DFT results

Crystal & Space group & Case & Theory & V/N [Å³/atom] & measured \\
\hline
CdSn₄Se₅ & I4/m & - & PBEsol & 25.6 & - \\
VIrPb & F-43m & - & PBEsol & 19.1 & - \\
Ca₂SSe & R-3m & - & PBEsol & 23.8 & - \\
Sc₄AsS₄ & I4/m & - & HISS+SOC & 20.0 & - \\
Bi₂Sb₂SSeTe₄ & Cm & -2% uniaxial strain along [001] & optPBE-vdW & 32.6 & - \\
SrAg₄P₂ & R-3m & - & r2SCAN & 19.9 & - \\
potassium tellurate & I4/mmm & - & r2SCAN+D3(BJ) & 14.7 & K2TeO4 (Pnma): volume = 18.52 Å³/atom (diffraction) \\
hexagonal zinc telluride & P6₃mc & - & PBEsol & 27.9 & volume = 27.59 Å³/atom (diffraction) \\
WCo3Al2 & P4/mmm & -0.75% biaxial strain in the (001) plane & PET-OMat-S (machine-learned potential) & 12.0 & - \\
MgCa₂F₆ & P-31m & - & PBEsol & 13.4 & - \\
BaSr₂Zn₃O₆ & C2 & - & r2SCAN & 15.7 & - \\
Ga2AlP3 & P3m1 & - & GFN1-xTB (tight binding) & 22.1 & - \\